Computed values

| Formula | Space group | Functional | Volume [Å³/atom] | observed |
|---|---|---|---|---|
| tetragonal Zn2YGe2 | I4/mmm | r2SCAN | 18.6 | - |
| cubic CdNa6Cl8 | Fm-3m | r2SCAN | 23.5 | - |
| trigonal K4Li3Be3BF16 | P3 | r2SCAN+rVV10 | 13.6 | - |
| orthorhombic La3H8 | Immm | r2SCAN+rVV10 | 11.9 | - |
| rhombohedral NbSeBr | R3m | r2SCAN+D4 | 22.7 | - |
| tetragonal ZrMgS2 | P4/mmm | PBEsol | 17.4 | - |
| triclinic GaLiF3 | P-1 | r2SCAN | 12.6 | - |
| orthorhombic TaY3O7 | C2221 | r2SCAN | 13.3 | volume = 13.17 Å³/atom (diffraction) |
| rhombohedral potassium hexafluoroarsenate | R3m | r2SCAN+rVV10 | 16.1 | KAsF6 (R-3): volume = 14.17 Å³/atom (291 K, diffraction) |
| cubic Ca3SiBr3 | Pm-3m | PBEsol | 29.1 | - |
| PdSnSe | Pca21 | r2SCAN+rVV10 | 20.8 | - |
| La3Po4 | Cmmm | r2SCAN | 41.1 | - |
| hexagonal Tl4Cd5Cs | P6mm | r2SCAN | 31.7 | - |
| tetragonal lanthanum aluminum germanide | I41md | PBE | 23.7 | volume = 23.23 Å³/atom (diffraction) |
| monoclinic Be2BrF3 | C2 | r2SCAN | 16.0 | - |
| trigonal PdWP8 | P-31c | r2SCAN | 15.4 | - |
| rhombohedral Sc2NaKO4 | R-3m | PBEsol | 12.5 | - |
| orthorhombic MgNa2GeO4 | Pmn21 | r2SCAN | 13.3 | - |
| cubic Pb2Tl2O3 | I213 | r2SCAN+rVV10 | 23.4 | - |
| monoclinic TiRa2O4 | P21/c | HSE06 | 19.0 | - |
| KIn(OH)4 | C2 | r2SCAN | 10.2 | - |
| cubic Be4NiGe | F-43m | r2SCAN | 9.3 | - |
| hexagonal AlCuCa2Si2 | P-6m2 | r2SCAN | 21.7 | - |
| tetragonal InPd5Ge | P4/mmm | r2SCAN | 16.1 | - |